ordered Cd₀.₆Mg₀.₄Se₀.₂Te₀.₈ in #119 (external pressure of 1 GPa) was studied in r2SCAN+D3(BJ)-ATM+SOC, where its computed smallest direct gap equals 1.445 eV.
Within hybrid DFT (HSE06), LaGaSe₂ in #4 (under biaxial strain of +2% in the (001) plane) is found to have a computed smallest direct gap of 1.339 eV, an energy relative to the unstrained cell of 7.356 meV/atom and a mean in-plane stress, positive in tension of 2.280 GPa.
K₂CuIrH₆ in #164 (under biaxial strain of +0.5% in the (0001) plane) was studied in GW (G0W0 from r2SCAN), where its computed smallest direct gap equals 3.308 eV.
Within hybrid DFT (HSE06), CaPbSeO₆ in #149 is found to have a computed smallest direct gap of 3.431 eV, a shear modulus (Hill average) of 47.95 GPa, a Young's modulus (Hill average) of 124.5 GPa, an elastic constant C11 of 236.9 GPa, an elastic constant C12 of 125.9 GPa and an elastic constant C13 of 47.31 GPa.
B₂PAs in #26 (under biaxial strain of -1.2% in the (001) plane) was studied in MN12-SX, where its computed smallest direct gap equals 1.724 eV.
RbNaPtH₂ in #160 was studied in hybrid DFT (HSE06), where its computed smallest direct gap equals 2.653 eV.
Bi2SiO5 in Cmc21 (-3% uniaxial strain along [100], other dimensions held) was studied in DFT (LDA), where its computed smallest direct gap equals 2.597 eV.
Within HSE06+D3(BJ), Bi2OSe2 in C2/m is found to have a computed smallest direct gap of 1.344 eV, a shear modulus (Hill average) of 21.19 GPa, a Young's modulus (Hill average) of 53.14 GPa and a Poisson's ratio (Hill average) of 0.254.
3R-WS₂ (+2.4% shear deformation between [112̄0] and [11̄00]) was studied in HSE06+D3, where its computed smallest direct gap equals 2.400 eV, its energy relative to the unstrained cell equals 3.090 meV/atom and its shear stress equals 2.462 GPa. Experimentally, unstrained WS2 (3R, R3m) has a smallest direct gap of 2.06 eV (77 K, A exciton transition energy, exciton binding not added).
SrNbNO₂ in #108 (+0.5% uniaxial strain parallel to [110]) was studied in DFT (r2SCAN), where its computed smallest direct gap equals 1.852 eV. Experimentally, unstrained SrNbNO2 (alloy, I4/mcm) has a band gap of 1.9 eV (optical absorption edge).
Within r2SCAN-L, SbTeCl in #12 is found to have a computed smallest direct gap of 1.250 eV.
Al4TeSeS2 in R3m was studied in r2SCAN+D3(BJ), where its computed smallest direct gap equals 1.761 eV.
MoBr6 in R-3 (at 8 GPa) was studied in hybrid DFT (HSE06), where its computed smallest direct gap equals 0.224 eV.
ordered Bi₂Te₂Se₀.₅S₀.₅ in #10 was studied in HISS, where its computed smallest direct gap equals 0.886 eV.
Sr₂TiO₃F₂ in #129 was studied in HLE17, where its computed smallest direct gap equals 3.046 eV.
Within hybrid DFT (HSE06), B3 AlAs (+1% biaxial (111) strain at constant perpendicular cell length) is found to have a computed smallest direct gap of 2.658 eV. Measurements on unstrained AlAs (F-43m) find a smallest direct gap of 3.13 eV (Gamma-Gamma).
CsPbCO3F in P-6m2 was studied in hybrid DFT (HSE06), where its computed smallest direct gap equals 5.018 eV.
Within TASK, ordered Cs₀.₅K₁.₅AuBi in #6 is found to have a computed smallest direct gap of 1.867 eV.
Mg2CuAlSe4 in I-42m (+3% biaxial strain in the (100) plane) was studied in DD-r2SCANH, where its computed smallest direct gap equals 3.145 eV.
Within DD-r2SCANH+SOC, BaS₂O₆ in #146 is found to have a computed smallest direct gap of 9.878 eV.
beta-Bi₂Ti₄O₁₁ (-0.5% uniaxial strain parallel to [010]) was studied in HSE12, where its computed smallest direct gap equals 4.481 eV.
Within DD-RSH-CAM, ordered Mg₀.₅Hg₀.₅Te in #122 (external pressure of 3 GPa) is found to have a computed smallest direct gap of 2.026 eV.
La₃CuSnSe₇ in #173 (under biaxial strain of -1.2% in the (0001) plane) was studied in DFT-PBEsol, where its computed smallest direct gap equals 1.154 eV.
PbCO₂Cl in #12 (under biaxial strain of -1% in the (010) plane) was studied in MN15, where its computed smallest direct gap equals 6.165 eV.
ordered In₀.₄Al₀.₆As₀.₆P₀.₄ in #160 (external pressure of 3 GPa) was studied in hybrid DFT (HSE06), where its computed smallest direct gap equals 2.447 eV.
Within hybrid DFT (HSE06), InAlPAs in Pmm2 (on the lattice of InGaPAs) is found to have a computed smallest direct gap of 1.860 eV.
Within HSE03+SOC, NaCaCdInBr₆ in #146 is found to have a computed smallest direct gap of 3.343 eV.
Within hybrid DFT (HSE06), NaIn₂I₃ in #71 is found to have a computed smallest direct gap of 2.496 eV.
Within PBEsol+D3(BJ), Al₂B₃N₅ in #44 (under biaxial strain of -2% in the (001) plane) is found to have a computed smallest direct gap of 3.232 eV.
AgNbO₃ in #167 was studied in DD-r2SCANH, where its computed smallest direct gap equals 2.418 eV. Experimentally, AgNbO3 (Pbcm) has a band gap of 2.8 eV (polycrystal, UV-vis absorption).
NaInSnF₆ in #149 (under biaxial strain of -0.5% in the (0001) plane) was studied in hybrid DFT (HSE06), where its computed smallest direct gap equals 4.639 eV, its energy relative to the unstrained cell equals 0.135 meV/atom and its mean in-plane stress, positive in tension equals -0.250 GPa.
HfSe₃ in #11 (+1.5% uniaxial strain parallel to [010]) was studied in HISS, where its computed smallest direct gap equals 1.782 eV.